Ba$_{6}$BiB$_{3}$S$_{12}$ (No. 14)
functional: r2SCAN+D3
enthalpy of formation: -1.67 eV per atom

monoclinic KLuW$_{2}$O$_{8}$
functional: RPBE
enthalpy of formation: -2.38 eV per atom

monazite LaPO$_{4}$
functional: rev-vdW-DF2
average volume per atom: 12.8 Å3/atom
experiment: volume 12.66 Å³/atom (diffraction)

Na$_{2}$MnGe$_{2}$Se$_{6}$ (No. 140)
functional: GGA-PBEsol
average volume per atom: 25.3 Å3/atom
experiment: volume 26.19 Å³/atom (153 K, diffraction)

LaB$_{4}$ (No. 127)
functional: PET-OMat (a learned potential that was trained on PBE), at its own relaxed structure and not DFT's
enthalpy of formation: -0.57 eV per atom

AlB2-type TbB$_{2}$
functional: vdW-DF3-opt2
average volume per atom: 12.1 Å3/atom
experiment: volume 12.20 Å³/atom (diffraction)

SbSeI (Pnma)
functional: HSE06+D3
NAC-corrected ω$_{max}$ at Γ: 231 cm^-1

GdB$_{6}$ (No. 221)
functional: rVV10
average volume per atom: 10.0 Å3/atom
experiment: volume 9.93 Å³/atom (diffraction)